First-principles data

compound & symmetry & system & theory & remark & result & lab value \\
\hline
CoTeO2F2 & C2/c & - & r²SCAN & - & highest spin magnetic moment among all atomic sites 2.740 μ_B & - \\
PbVO3 & P4mm, #99 & (110)-plane biaxial strain: +1.6% & r²SCAN+rVV10 & - & highest spin magnetic moment among all atomic sites 1.011 μ_B & - \\
Cs2TlFeF6 & Fm-3m, #225 & sheared by +2.25% between the [110] and [001] axes & LDA & - & highest spin magnetic moment among all atomic sites 4.078 μ_B; E_strain 0.288 meV atom⁻¹; shear stress τ 0.253 GPa & - \\
AgCrS2 (silver chromium disulfide) & R3m, #160 & - & r²SCAN & - & highest spin magnetic moment among all atomic sites 3.041 μ_B & ordered moment 2.66 μB (for Cr, 1.5 K, neutron powder diffraction) \\
NiZrF6 & Fm-3m & - & PW91 & - & highest spin magnetic moment among all atomic sites 1.750 μ_B & - \\
Ag2Ni3NbO8 & R-3m & - & r²SCAN & - & highest spin magnetic moment among all atomic sites 1.310 μ_B & - \\
ZrVCo6 & P63/mmc, #194 & - & GGA-PBE & - & highest spin magnetic moment among all atomic sites 1.010 μ_B & - \\
YMn3Fe4O12 & Immm, #71 & - & PBE+U & - & highest spin magnetic moment among all atomic sites 4.270 μ_B & - \\
Cs2Cu2Cl3Br3 & Cm, #8 & - & SCAN & - & highest spin magnetic moment among all atomic sites 0.575 μ_B & - \\
VSe2 & - & sheet, +0.5% biaxial strain in its plane & HSE & not the ground state; doubtful & highest spin magnetic moment among all atomic sites 1.244 μ_B & - \\
CsMnTlF6 & Imma, #74 & - & r²SCAN & - & highest spin magnetic moment among all atomic sites 4.520 μ_B & - \\
Ca2CrNiO5 & Ima2, #46 & - & r²SCAN & - & highest spin magnetic moment among all atomic sites 2.210 μ_B & - \\
Pb3VMnO8 & R3m, #160 & - & PBEsol+U & - & highest spin magnetic moment among all atomic sites 1.637 μ_B & - \\
La4TlNiO8 & Cmmm, #65 & - & r²SCAN & - & highest spin magnetic moment among all atomic sites 1.410 μ_B & - \\
KSrCoO3 & Cmce & - & r²SCAN & - & highest spin magnetic moment among all atomic sites 2.800 μ_B & - \\
H2NiO2 & P3m1, #156 & - & LDA & not the ground state & highest spin magnetic moment among all atomic sites 1.532 μ_B & H2NiO2 (beta, brucite type, P-3m1): ordered moment 2 μB (powder, for Ni, neutron diffraction) \\
MnPS3 (manganese phosphorus trisulfide) & C2/m, #12 & - & LDA & - & highest spin magnetic moment among all atomic sites 3.994 μ_B & ordered moment 4.43 μB (for Mn, by neutron diffraction) \\
Sr2HfFeO6 & Fm-3m & - & HSE & - & highest spin magnetic moment among all atomic sites 1.787 μ_B & - \\
Ba2La2MnO6 & I4/mmm, #139 & - & rSCAN & - & highest spin magnetic moment among all atomic sites 3.935 μ_B & - \\
TaVO4 & P21/c, #14 & in the unit cell of TaNbO4 & LAK & - & highest spin magnetic moment among all atomic sites 1.812 μ_B & - \\
SrMgCr4O8 & Imm2 & - & r²SCAN & - & highest spin magnetic moment among all atomic sites 2.900 μ_B & - \\
VFeCl6 & - & freestanding sheet & GGA-PBEsol & - & highest spin magnetic moment among all atomic sites 3.632 μ_B & - \\
NaScMn2O6 & I-42m, #121 & - & r²SCAN & not the ground state & highest spin magnetic moment among all atomic sites 2.756 μ_B & - \\
HfWV2O8 & Cmmm, #65 & ferromagnetic & HSE & - & highest spin magnetic moment among all atomic sites 1.812 μ_B & - \\